YIr4Ge6 (space group I-42m) by DFT (r2SCAN) → a 6.605 Å, unit-cell parameter c 8.956 Å, ρ 10.99 g cm⁻³, average nearest-neighbour interatomic distance 2.477 Å, min. internuclear distance 2.397 Å
Y3NiAl3Ge2 (space group P31m) by DFT (r2SCAN) → a 6.937 Å, unit-cell parameter c 4.161 Å
Ga5Al3Sb8 (space group Cm) by DFT (r2SCAN) → a 7.536 Å, lattice parameter b 4.351 Å, unit-cell parameter c 28.49 Å
CrRh8 (space group I4/mmm) by DFT (r2SCAN) → a 8.028 Å, unit-cell parameter c 3.770 Å, ρ 11.96 g cm⁻³, average nearest-neighbour interatomic distance 2.615 Å, average bond length from Rh to its 12 closest atoms 2.678 Å
NbCu2Zn3 (space group P4/mmm), tin atom occupying a zinc lattice site (Sn(Zn)) (14-fold site), site fraction 1/12 by DFT (r2SCAN) → a 2.907 Å, unit-cell parameter c 9.891 Å, average of the 14 shortest interatomic distances from the doping site 2.783 Å, change in average atomic volume 2.676 %
SrLaNiO4 (space group I4mm) by DFT (r2SCAN) → a 3.820 Å, unit-cell parameter c 12.39 Å, ρ 6.418 g cm⁻³, average nearest-neighbour interatomic distance 2.095 Å, min. internuclear distance 1.913 Å
tetragonal SiS2 (space group I-42d), Mg substituting for Si, 1 in 8 by DFT (r2SCAN) → a 5.420 Å, unit-cell parameter c 9.196 Å, average of the 4 shortest interatomic distances from the doping site 2.422 Å, change in average atomic volume 1.051 %
Nb2RhCo2 (space group P4/mbm) by DFT (r2SCAN) → a 6.825 Å, unit-cell parameter c 2.975 Å
Nb2MoRu4Ag (space group P4/mmm), palladium atom occupying a silver lattice site (Pd(Ag)), site fraction 1/4 by DFT-PBEsol → a 3.998 Å, unit-cell parameter c 7.431 Å, average of the 14 shortest interatomic distances from the doping site 2.892 Å, change in average atomic volume -1.387 %
ordered HgSe0.5Te0.5 (space group I-42m) by DFT (r2SCAN) → a 6.396 Å, unit-cell parameter c 25.42 Å, ρ 7.764 g cm⁻³, average nearest-neighbour interatomic distance 2.720 Å, average bond length from Hg to its 4 closest atoms 2.768 Å
AsP, antimony atom occupying an arsenic lattice site (Sb(As)) in a sheet, site fraction 1/16 by DFT (r2SCAN) → a 3.450 Å, lattice parameter b 5.955 Å, distance between the outermost atomic planes 1.667 Å, average of the 3 shortest interatomic distances from the doping site 2.584 Å, relative variation of the area per atom 0.926 %
Ti3Al (space group P63/mmc), zinc atom occupying a titanium lattice site (Zn(Ti)), site fraction 1/18 by DFT (r2SCAN) → a 5.749 Å, unit-cell parameter c 4.617 Å, average of the 12 shortest interatomic distances from the doping site 2.850 Å, change in average atomic volume -0.681 %
Ta4VB6 (space group P2/m) by DFT (r2SCAN) → a 3.112 Å, lattice parameter b 3.256 Å, unit-cell parameter c 11.36 Å, ρ 12.23 g cm⁻³, average nearest-neighbour interatomic distance 2.056 Å, average bond length from V to its 12 closest atoms 2.410 Å
Sc7CoCl12 (space group R-3) by hybrid DFT (HSE06) → a 13.30 Å, unit-cell parameter c 9.295 Å
α-NiMoO4 by hybrid DFT (HSE06) → a 9.600 Å, lattice parameter b 8.787 Å, unit-cell parameter c 7.629 Å, conventional-cell β 114.0 deg [experimental value: a = 9.566, b = 8.734, c = 7.649 Å (single crystal, 298 K, X-ray diffraction, on the paper's own axes)]
RbMgRhCl6 (space group P312), F substituting for Cl, 1 in 18 by hybrid DFT (HSE06) → a 6.267 Å, unit-cell parameter c 7.367 Å, average of the 2 shortest interatomic distances from the doping site 2.012 Å, change in average atomic volume -2.953 %